Calculated properties

When BaGd2Se3 (space group P-3m1) is calculated with GGA-PBEsol (remark: not the ground state), the calculated band gap is 0.00 eV. We ran SevenNet-l3i5 (machine-learned potential) on Fe2CoPd9 (space group P4/mmm) (+4.5% shear strain between [001] and [100]) and found that its energy relative to the unstrained cell is 9.442 meV/atom and its shear stress is 4.548 GPa. When RbYIn2Br6 (rubidium yttrium indium bromide) (space group R3, #146) (on the lattice of RbYIn2Cl6) is calculated with GGA-PBEsol, the mean electron mass is 1.81 electron masses. We ran AM05 on Ba3NbFe2S9 (space group P-3m1) and found that its calculated band gap is 0.00 eV. When ordered W0.25Mo0.75S0.5Te1.5 (space group Imm2, #44) is calculated with MS2, the mean electron mass is 0.61 electron masses. We ran HSE on MgHg2S3 (space group Cm) and found that its density is 5.818 g/cm³, its mean distance to the nearest neighbour is 2.500 Å, its lattice constant a is 7.152 Å, its lattice constant b is 12.39 Å, its lattice constant c is 7.131 Å and its β of the conventional cell is 109.5 °. When LuFeSi (space group P4/nmm) is calculated with r²SCAN (remark: doubtful: a missing or small moment may come from starting with too little spin, or none), the energy of formation is -0.51 eV per atom. We ran HSE on ordered In0.8Ga0.2N (space group I4/m, #87) (-1.6% uniaxial strain along [100]) and found that its calculated smallest direct gap is 2.148 eV, its energy relative to the unstrained cell is 2.521 meV/atom and its uniaxial stress, positive in tension is -4.136 GPa. Experimentally, In0.8Ga0.2N (alloy, P63mc) has a band gap of 0.98 eV (film, 10 K, photoluminescence). When the Ba-Pt-Ir-Ga compound BaPtIrGa2 (space group I-4m2, #119) is calculated with r²SCAN, the volume is 21.0 Å³ per atom. When corundum-type Mg4Ta2O9 (space group P-3c1) (P-3c1 order with 67% unlike pairs) is calculated with SevenNet-l3i5 (machine-learned potential), the energy of formation is -2.77 eV per atom. We ran r²SCAN on In2Ga2ZnCuO8 (space group Pm) (+2% uniaxial strain along [010], other dimensions held) and found that its net moment is 0.07 μB per atom. When MgCu2SiSSe3 (space group Cm) is calculated with HSE, the volume is 21.3 Å³ per atom. We ran GGA-PBEsol on the Hf-Ta-Zr compound HfTaZr (space group Imma, #74) and found that its calculated band gap is 0.00 eV. When ordered Ta0.2Nb0.8N (space group R-3m, #166) (at 4.5 GPa) is calculated with DFT-LDA, the calculated band gap is 0.00 eV. When Hf2IrAl5 (space group C2/m) is calculated with r²SCAN, the density is 8.442 g/cm³, the mean distance to the nearest neighbour is 2.835 Å, the lattice constant a is 9.746 Å, the lattice constant b is 5.926 Å, the lattice constant c is 5.670 Å and the β of the conventional cell is 124.7 °. We ran r²SCAN on ordered Hg0.5Cd0.5Se0.5Te0.5 (space group P-4m2, #115) (on the lattice of HgZnSeTe) and found that its mean distance to the nearest neighbour is 2.638 Å and its mean distance from the Cd site to its 4 nearest neighbours is 2.648 Å.